RbO$_{3}$Br (R3m) by GGA-PBEsol → hole conductivity effective mass (directional harmonic mean) 1.881 mₑ
Na$_{2}$SeO$_{3}$ (P321) by PET-OMat-S (machine-learned potential) → average volume per atom 15.0 Å³/atom [measured: Na2SeO3 (P21/c): volume = 14.03 Å³/atom (293 K, diffraction)]
Ti₂WNbO₈ (Imm2), +1% uniaxial strain parallel to [010] by GGA-PBE → average DOS within approximately ±0.4 eV of the Fermi level 0.586 states/eV per atom, strain energy per atom 1.179 meV/atom, tension-positive uniaxial stress 3.556 GPa
Li2CuTlAs2 (R3m), at 10 GPa by LDA → average DOS within approximately ±0.2 eV of the Fermi level 0.106 states/eV per atom
tetragonal SrC$_{2}$ (I4/mmm) by HSE06@PBE → computed band gap E$_{g}$ 2.92 eV
K2Te (Fm-3m), +5.4% shear strain between [001] and [110] by SCAN → strain energy per atom 2.917 meV/atom, τ$_{shear}$ 0.389 GPa
Nb$_{3}$MoS$_{7}$Se (P3m1), +0.5% biaxial strain parallel to (0001) by PBE+D3(BJ) → unit-cell edge length a 3.297 Å, c-axis length 23.93 Å, D$_{calc}$ 4.996 g cm⁻³, nearest-neighbor distance averaged over all atoms 2.462 Å, minimum first-shell distance around Se 2.545 Å, longest center-to-vertex distance in the Se coordination polyhedron 2.545 Å
Sn$_{4}$AsF$_{4}$Cl (Cm) by PBE0@PBE → computed band gap E$_{g}$ 1.62 eV
Cs$_{4}$BiTaCl$_{12}$ (cesium bismuth tantalum chloride) (P$\bar{3}$m1) by HSEsol → computed band gap E$_{g}$ 2.32 eV
YScInN$_{3}$ (yttrium scandium indium nitride) (P3m1) by AM05 → average volume per atom 12.8 Å³/atom
BaSrZr$_{2}$O$_{6}$ (barium strontium zirconium oxide) (Fm$\bar{3}$m), lattice parameters set to BaCaZr$_{2}$O$_{6}$ values by PBE0@PBE → computed E$_{g}$^dir 5.851 eV
PtNi$_{3}$GeSi$_{3}$ (Pm), +2% uniaxial strain parallel to [100] by MACE-MPA-0 (machine-learned potential) → average volume per atom 13.4 Å³/atom
Pt3Pb2TeS (R3m), +0.75% biaxial strain in the (0001) plane by GGA-PBEsol (remark: doubtful) → average DOS within approximately ±0.2 eV of the Fermi level 0.277 states/eV per atom
PdCo2RuGe2 (P-6m2) by GGA-PBE (remark: doubtful) → average DOS within approximately ±0.2 eV of the Fermi level 1.323 states/eV per atom
PdS2 (Pbca) by PBE+D3(BJ) → average volume per atom 18.2 Å³/atom [measured: volume = 18.99 Å³/atom (diffraction)]
Ga$_{2}$BSb$_{3}$ (P3m1) by GGA-PBEsol → bulk modulus B 63 GPa
ZrTi$_{2}$MoN$_{4}$ (zirconium titanium molybdenum nitride) (R3m) by SCAN → average DOS within approximately ±0.2 eV of the Fermi level 0.446 states/eV per atom
WSSe, sheet by HSE03 → computed E$_{g}$^dir 2.018 eV
Sc$_{2}$AlN$_{3}$ (scandium aluminum nitride) (C2/m) by LDA → CBM effective mass 0.27 mₑ
Mg$_{2}$ZnO$_{3}$ (magnesium zinc oxide) (Immm), +2% biaxial strain parallel to (010) by revPBE → computed E$_{g}$^dir 2.964 eV
BaHfO2F2 (R3m) by HSE06@PBE → computed E$_{g}$^dir 6.356 eV
WPt6Al6 (Cm), -1% biaxial strain in the (001) plane by GGA-PBEsol → average volume per atom 15.7 Å³/atom
HfTiS4 (P2/m) by PBE+D3(BJ) → minimum first-shell distance around Ti 2.433 Å, longest center-to-vertex distance in the Ti coordination polyhedron 2.439 Å
ordered In₀.₅Ga₀.₅AlO₃ (R3, no. 146), -2.4% equibiaxial strain in (101̄0) by LDA (remark: doubtful) → hole conductivity effective mass (directional harmonic mean) 1.643 mₑ